First-principles data

Compound	Space group	System	Method	Remark	Volume [Å³ per atom]	experiment
CaGe	Cmcm	(001) in-plane biaxial strain of -1.5%	r2SCAN meta-GGA	-	24.1	-
Mg2HgSSe2	P3m1	-	r²SCAN+D3(BJ)+SOC	-	25.6	-
CuBC4N4 (copper(I) tetracyanoborate)	P-43m	(001) in-plane biaxial strain of -2.4%	r²SCAN+D4	-	15.4	-
WTa3	Cmcm	-	r2SCAN meta-GGA	-	17.4	-
VMn3In2C2	P3m1	-	PET-OMat-S (machine-learned potential)	-	12.9	-
ZrHf2N	Cmmm	uniaxial [010] strain of +1.2%	HSE06 hybrid DFT	-	17.8	-
CuAu-ordered GaP0.5As0.5	-	-	rMS-RPBEl	-	22.0	-
tetragonal silicon disulfide	I-42d	-	PET-OMat-S+D3(BJ) (machine-learned potential)	-	21.3	volume 21.34 Å³/atom (diffraction)
Ba2CaSbBr2Cl	P4/mmm	-	HISS	-	40.3	-
B2Al4P5As	P3m1	-	DFT (PBEsol)	-	17.8	-
Ga2Cu2Se3S	C2	-	DFT (PBEsol)	-	20.6	-
InNi2PdSb	P3m1	-	HSE12	-	16.2	-
Ni3Ti2	C2/m	-	DFT (PBEsol)	-	12.3	-
CdZnS2	I-42d	-	mBEEF	-	22.6	-
Gd3GaO	P-4m2	-	r2SCAN meta-GGA	-	21.5	-
MgBa	Imma	-	PET-OMat-S (machine-learned potential)	-	40.3	-
SnGaPt10	P-1	-	r2SCAN meta-GGA	-	15.5	-
Au2Al2SSe3	C2	-	DFT-LDA	doubtful: it relaxed to a cell whose proportions differ from the given one's by over 8%	22.0	-
ordered Cd0.25Hg0.75Te	Amm2	-	SCAN+rVV10	-	35.9	-
AlAu2Mg2	C2/m	-	r2SCAN meta-GGA	-	18.7	-
In2ZnAl3	P4/mmm	-	r²SCAN+SOC	-	19.2	-
Al2GaNP2	Imm2	under an applied pressure of 4.5 GPa	PET-OMAD-S+D3(BJ) (machine-learned potential)	-	15.7	-
Mg2LaCu2	I4/mmm	-	HSE06 hybrid DFT	-	21.6	-
PtRhAs	F-43m	-	AM05	-	15.8	-